{"formula": "trigonal S2Sc2Se", "sg": "No. 164", "xc": "PBE+D3(BJ)", "remark": "doubtful", "mean electron effective mass [electron masses]": 1.32}
{"formula": "monoclinic Cd2MnTe3", "sg": "No. 8", "case": "uniaxial [010] strain of +3%, laterally clamped", "xc": "PBEsol", "largest spin moment on one atom [μB]": 4.053, "uniaxial stress, positive in tension [GPa]": 1.895}
{"formula": "orthorhombic HfO8TiZr2", "sg": "No. 71", "case": "+0.8% isotropic strain within the (001) plane", "xc": "PET-MAD-S 1.6+D3(BJ) (machine-learned potential)", "volume [Å³ per atom]": 12}
{"formula": "cubic As2K", "sg": "No. 227", "xc": "PBEsol", "remark": "doubtful", "density of states within about 0.2 eV of the Fermi level [states/eV per atom]": 0.776}
{"formula": "orthorhombic F4FeSn", "sg": "No. 65", "xc": "HSEsol", "largest spin moment on one atom [μB]": 3.743}
{"formula": "trigonal C2Nb2TaW", "sg": "No. 156", "case": "P3m1-ordered, unlike-pair fraction 40%", "xc": "PBE", "density of states within about 0.4 eV of the Fermi level [states/eV per atom]": 0.367}
{"formula": "monoclinic Cr3P2Ru3", "sg": "No. 6", "case": "+2% isotropic strain within the (010) plane", "xc": "PET-MAD-S 1.6 (machine-learned potential)", "volume [Å³ per atom]": 13}
{"formula": "rhombohedral AgSeTeY", "sg": "No. 160", "xc": "PBE+D3(BJ)", "hole mass (harmonic mean over directions) [m_e]": 0.239}
{"formula": "hexagonal MoReTe4", "sg": "No. 187", "xc": "PET-OMat-S (machine-learned potential)", "remark": "doubtful: it includes the strain energy of another functional's geometry", "formation energy [eV per atom]": 0.0}
{"formula": "rhombohedral Cd3MgMnO6", "sg": "No. 167", "xc": "PBE+U", "net magnetic moment [μB per atom]": 0.0}
{"formula": "trigonal InN3Sc2", "sg": "No. 164", "xc": "PW91", "bulk modulus [GPa]": 182}
{"formula": "hexagonal Fe7Ni", "sg": "No. 187", "case": "-1% axial strain in the [0001] direction", "xc": "EAM (force field)", "energy relative to the unstrained cell [meV/atom]": 0.328, "uniaxial stress, positive in tension [GPa]": -0.796}
{"formula": "tetragonal MgO3Zn2", "sg": "No. 119", "case": "+0.5% isotropic strain within the (100) plane", "xc": "PBE", "calculated band gap [eV]": 1.5, "measured": "MgO3Zn2 (alloy, P63mc): band gap 3.99 eV (film, optical transmission)"}
{"formula": "trigonal Al2GaN3", "sg": "No. 164", "case": "+3.6% biaxial (10-10) strain at constant perpendicular cell length", "xc": "PBEsol", "lowest optical phonon at the zone centre (negative if imaginary) [cm⁻¹]": 122.0, "mean electronic relative permittivity": 6.359, "long-wavelength refractive index (mean over directions)": 2.522, "measured": "Al2GaN3 (alloy, P63mc): refractive index 2.174 (film, in the basal plane, prism coupling at 632.8 nm)"}
{"formula": "cubic zirconium disulphide", "sg": "No. 225", "xc": "LDA", "volume [Å³ per atom]": 19}
{"formula": "Mo4SSe7", "sg": "Pm", "xc": "rev-vdW-DF2", "hole mass (harmonic mean over directions) [m_e]": 0.978}
{"formula": "tetragonal Cr3GaInMn", "sg": "No. 99", "xc": "PBEsol", "density of states within about 0.2 eV of the Fermi level [states/eV per atom]": 0.840}
{"formula": "tetragonal Al2AsP", "sg": "No. 115", "case": "-0.5% axial strain in the [110] direction", "xc": "MACE-MPA-0 (machine-learned potential)", "energy relative to the unstrained cell [meV/atom]": 0.119, "uniaxial stress, positive in tension [GPa]": -0.347}
{"formula": "tetragonal CdFe2O8Sb2Sr2", "sg": "No. 139", "xc": "HSE06", "largest spin moment on one atom [μB]": 3.410}
{"formula": "tetragonal lead(II) titanate", "sg": "No. 99", "case": "-3% axial strain in the [100] direction", "xc": "GW (G0W0 from PBEsol)", "calculated smallest direct gap [eV]": 4.274}
{"formula": "titanium(IV) selenide", "case": "nanosheet, +1.5% equibiaxial in-plane strain", "xc": "vdW-DF-cx", "remark": "without LO-TO splitting", "highest zone-center phonon frequency [cm⁻¹]": 280}
{"formula": "GaAlN2", "sg": "P3m1", "case": "+2% uniaxial strain along [11-20], other dimensions held", "xc": "LDA (VWN)", "calculated band gap [eV]": 2.7}
{"formula": "monoclinic AlAs6Ga6Sb", "sg": "No. 8", "case": "+0.8% isotropic strain within the (001) plane", "xc": "PET-OMat-S (machine-learned potential)", "energy relative to the unstrained cell [meV/atom]": 1.132, "mean in-plane stress, positive in tension [GPa]": 0.890}
{"formula": "In2GaAs3", "sg": "P3m1", "xc": "WC", "volume [Å³ per atom]": 26}
{"formula": "rock-salt scandium monoarsenide", "xc": "PET-OMat-S (machine-learned potential)", "bulk modulus [GPa]": 83}
{"formula": "orthorhombic GeNi2Si", "sg": "No. 31", "xc": "PBE", "longest distance from Si to its first shell of neighbours [Å]": 2.438}
{"formula": "trigonal CN2Zr3", "sg": "No. 164", "case": "+2.25% axial strain in the [1-100] direction", "xc": "MACE-MPA-0 (machine-learned potential)", "energy relative to the unstrained cell [meV/atom]": 7.425, "uniaxial stress, positive in tension [GPa]": 8.330}
{"formula": "hexagonal lanthanum tribromide", "case": "-1.2% isotropic strain within the (0001) plane", "xc": "PBEsol+SOC", "calculated band gap [eV]": 3.0, "measured": "unstrained LaBr3 (P63/m): optical gap 5.4 eV (10 K, synchrotron luminescence excitation spectra)"}
{"formula": "rhombohedral BInSb2", "sg": "No. 160", "case": "under 1.5 GPa pressure", "xc": "AM05", "remark": "doubtful", "mean Fermi velocity [10⁵ m/s]": 4.726}
{"formula": "Cr3Fe2NiC", "sg": "Fd-3m", "xc": "PBE", "volume [Å³ per atom]": 11}
{"formula": "rhombohedral Au3SSe3V", "sg": "No. 160", "xc": "PBE", "lowest optical phonon at the zone centre (negative if imaginary) [cm⁻¹]": 28.76}
{"formula": "cubic F3LiMg", "sg": "No. 221", "xc": "r2SCAN", "calculated smallest direct gap [eV]": 5.086}